Computed values

When PdFe (R-3m, #166) is calculated with PBEsol, the unit-cell edge length a is 2.672 Å, the c lattice constant is 12.86 Å, the ρ is 10.16 g/cm³ and the average nearest-neighbour interatomic distance is 2.641 Å.
When Zn2La (P6/mmm, #191) (at 2 gigapascals) is calculated with PW91, the N(E) within ~0.2 eV of EF is 0.757 states/eV per atom and the ⟨vF⟩ is 4.329 10⁵ m/s.
When rhombohedral BiAlO3 (R3c) (-2.25% biaxial strain in the (0001) plane, other dimensions held) is calculated with r²SCAN+D4, the me* is 0.35 m_0.
We ran GFN1-xTB (tight binding) on ReMo3S6Se2 (Cm, #8) (strained +4.5% in shear between [100] and [010]) and found that its N(E) within ~0.4 eV of EF is 0.238 states/eV per atom.
When a 2D sheet of WSSe is calculated with HSE06, the calculated VBM–CBM gap is 2.34 eV.
When tetragonal InLiO2 (+3.6% equibiaxial strain in (001)) is calculated with PET-MAD-S 1.6 (machine-learned potential), the average volume per atom is 11.1 Å³/atom.
When ordered In1.5Al0.5O3 (R3, #146) is calculated with PBEsol, the bulk modulus K is 178 GPa.
We ran HSE06 on a 2D sheet of CuF2 and found that its calculated VBM–CBM gap is 4.88 eV.
We ran PBEsol on In6TeO12 (R-3, #148) and found that its me* is 0.17 m_0.
When Al2LuLaO6 (P-3m1, #164) is calculated with PET-OMat-S+D3(BJ) (machine-learned potential), the average volume per atom is 12.3 Å³/atom.
We ran PW91 on a 2D sheet of VTaSe2S2 (at the lattice parameters of TaSnSe2S2) and found that its N(E) within ~0.2 eV of EF is 0.653 states/eV per atom, its spin polarisation in the vicinity of the Fermi level is 84.56 % and its highest spin moment of any atom is 1.660 μB.
We ran PBEsol+U on MnZnF4 (P4/mmm, #123) and found that its net magnetization is 0.83 μ_B/atom.
Measurements on unstrained GeO2 (rutile, P42/mnm) find a band gap of 4.6 eV (single crystal, spectroscopic ellipsometry). We ran PBEsol0 on GeO2 (P6222, #180) (at the lattice parameters of TiO2) and found that its calculated VBM–CBM gap is 3.69 eV.
We ran r2SCAN on ordered Hg0.5Zn0.5S (Cm, #8) (under uniaxial strain of -3% in the [010] direction) and found that its average volume per atom is 22.4 Å³/atom.
When ordered ZnS0.5Se0.5 (P-4m2, #115) (+1.6% equibiaxial strain in (110)) is calculated with PET-OMat-S+D3(BJ) (machine-learned potential) (remark: without LO-TO splitting), the highest Γ-point phonon frequency is 283 cm⁻¹.
When ordered Mg0.25Zn0.75O (R3m, #160) is calculated with MACE-MPA-0+D3(BJ) (machine-learned potential), the average volume per atom is 12.1 Å³/atom.
When K0.5Bi0.5TiO3 (alloy, P4mm) at ambient pressure is measured, the optical gap is 3.01 eV (ceramic, direct-gap Tauc plot, UV-visible Tauc plot). We ran HSEsol on KBiTi2O6 (P4/mmm) (at 10 GPa) and found that its calculated VBM–CBM gap is 3.44 eV.
We ran Tersoff (force field) on ordered Ge0.25Si0.75 (R3m, #160) (-1.5% equibiaxial strain in (0001)) and found that its average volume per atom is 20.2 Å³/atom.
When Al2Sc5N7 (C2/m, #12) is calculated with LDA (remark: doubtful: it includes the strain energy of another functional's geometry), the formation enthalpy is -2.01 eV per atom.
We ran SevenNet-l3i5+D3(BJ) (machine-learned potential) on ZrSrO3 (R3m, #160) and found that its relative energy E_rel (reference: Pm-3m structure) is -3.68 meV atom⁻¹.
When AlW3C2 (P63/mmc, #194) (under uniaxial strain of -1.6% in the [0001] direction) is calculated with LDA, the N(E) within ~0.4 eV of EF is 0.640 states/eV per atom.
Experiment gives Ga2O3 (β) a band gap of 4.6 eV (bulk sample, REELS). We ran vdW-DF-cx on Ga2O3 (Pbcn, #60) and found that its calculated VBM–CBM gap is 2.41 eV.
We ran PBE on MgNaBO3 (C2/c, #15) (remark: without LO-TO splitting) and found that its highest Γ-point phonon frequency is 1219 cm⁻¹.
We ran PBEsol on Zn2PH (P-6m2, #187) and found that its N(E) within ~0.2 eV of EF is 0.078 states/eV per atom.